NaIn(TeO3)2 (Pbca): theory against experiment

Volume
- expt.: 14.96 Å³/atom (298 K, diffraction)
- calculated, vdW-DF2: 16.45 Å³/atom
- calculated, SCAN: 14.95 Å³/atom
- calculated, PBE0: 15.19 Å³/atom
- calculated, PBE: 15.76 Å³/atom
- calculated, HSE06: 15.21 Å³/atom
- calculated, BLYP: 16.58 Å³/atom
- calculated, revPBE: 16.47 Å³/atom
- calculated, BEEF-vdW: 15.97 Å³/atom
- calculated, r2SCAN: 15.12 Å³/atom
- calculated, revPBE+D3: 15.05 Å³/atom
- calculated, r²SCANh: 15.02 Å³/atom
- calculated, r²SCAN0: 14.85 Å³/atom
- calculated, PBEsol: 14.83 Å³/atom
- calculated, HSEsol: 14.61 Å³/atom